nickel sulphide (P-3m1, no. 164), Nᵢ⁰, 36-atom cell, Ni-rich
functional: GGA-PBEsol
remark: doubtful: it includes the strain energy of another functional's geometry
formation energy: 1.7 eV

wurtzite aluminium antimonide(11-20) slab (P6₃mc, no. 186), 10.9 Å film
functional: HSE06@PBE
electron affinity (EA): 3.6 eV
experiment: AlSb (zincblende, F-43m): electron affinity = 3.65 eV

diantimony triselenide (Pnma, no. 62), sheet, 2 layers
functional: r2SCAN+D3(BJ)
electron affinity (EA): 4.2 eV
experiment: Sb2Se3 (Pnma): electron affinity = 4.15 eV

Li4SSe (R-3m)
functional: revTPSS
electron band mass: 0.38 m0

ordered Sn₀.₅Si₀.₂₅Ge₀.₂₅O₂ (Pmmm, no. 47)
functional: LDA
remark: doubtful: it includes the strain energy of another functional's geometry
formation enthalpy: -2.1 eV/atom

In₃P₂Sb(11-20) slab (P3m1, no. 156), 4.3 Å film
functional: HSE06
ionization potential (IP): 5.6 eV

ordered MoTe₀.₇₅S₁.₂₅ (Cm, no. 8), Sc_Mo (next to 4 S and 2 Te), 12.5% Sc
functional: LDA
remark: doubtful
total spin moment ms of the cell: 0.009 Bohr magnetons
maximum atom-resolved spin moment: 0.002 Bohr magnetons

In2TeSe (Cm), sheet, 2 layers
functional: PBE+D3(BJ)
⟨dNN⟩: 2.726 Å
separation of the outermost nuclei along the surface normal: 14.31 Å
average layer-to-layer distance: 8.579 Å

ordered W₀.₅Mo₀.₅Al₅ (P312, no. 149), V_Al⁰ (site 3 of 5), 48-atom cell, from the pure elements
functional: GGA-PBEsol
remark: doubtful
formation energy: 2.0 eV

TiTaSi4 (P21/m), (010) surface, 7.1 Å film
functional: RPBE
theoretical VBM–CBM gap: 0.0 eV

Mg₃N₃V (Cmcm, no. 63), S_N (5-fold site), 1 in 12
functional: PET-OMat-S+D3(BJ) (machine-learned potential)
substitutional energy: 1.0 eV

rock-salt NaCl (Fm-3m, no. 225)
functional: PBE0@PBE
theoretical direct band gap: 7.299 eV
experiment: optical gap = 7.9 eV (lowest absorption peak)

CGe₂Si₂Sn(010) slab (Cm, no. 8), 5.5 Å film
functional: GGA-PBE
specific surface energy: 0.8 J/m^2

Al₄CoRu (R-3m, no. 166)
functional: GGA-PBE
volume: 16 Å3/atom

rhombohedral perovskite lanthanum aluminium oxide, V_La⁰, 40-atom cell
functional: GGA-PBEsol
mean radial displacement of the defect's first coordination shell (positive outward): 0.094 Å
maximum change in position of a host atom: 0.273 Å

AgCa₂Si(010) slab (Amm2, no. 38), 5.9 Å film
functional: GGA-PBE
⟨dNN⟩: 2.854 Å
height difference between the highest and lowest nuclei in the film: 3.776 Å
shortest interatomic contact: 2.633 Å

In3Al5N8 (Pm), Ge substituting for In (site 1 of 3), 1 in 6
functional: r²SCAN
a-axis lattice constant: 5.654 Å
unit-cell edge length b: 3.241 Å
c lattice constant: 10.52 Å
⟨dNN⟩ (dopant site, 4-fold coordination): 1.914 Å
relative change in volume per atom: -1.394 %

β-dilithium sulfate
functional: PBE0@PBE
theoretical VBM–CBM gap: 8.9 eV

ordered BiSbSe₀.₅Te₂.₅ (Pm, no. 6), sheet, 2 layers
functional: HSE06@PBE
remark: doubtful
electron affinity (EA): 4.1 eV

zinc-blende Si₀.₅Ge₀.₅, V_Ge⁰, 32-atom cell
functional: r²SCAN
remark: doubtful: the moment doesn't fit the electron count, so bands are partly filled on this k-mesh
total spin moment ms of the cell: 0.667 Bohr magnetons
maximum atom-resolved spin moment: 0.049 Bohr magnetons

K2NaAlF6 (Fm-3m), neutral Al vacancy, 40-atom cell, from the pure elements
functional: LDA
remark: doubtful: it includes the strain energy of another functional's geometry
formation energy: 17.8 eV

Co₂NiSi₆(100) slab (I4/mmm, no. 139), 5.6 Å film
functional: WC
density of states N(E) averaged over approximately EF ± 0.2 eV: 0.468 states/eV per atom

4H-ZnS (P63mc), neutral Zn vacancy (site 2 of 2), 32-atom cell, Zn-rich
functional: PBE+D3(BJ)
remark: doubtful: it includes the strain energy of another functional's geometry
formation energy: 4.0 eV

ordered Hf₁.₅Ti₀.₅CN(110) slab (P4mm, no. 99), 6.8 Å film
functional: GGA-PBE
electron work function: 3.1 eV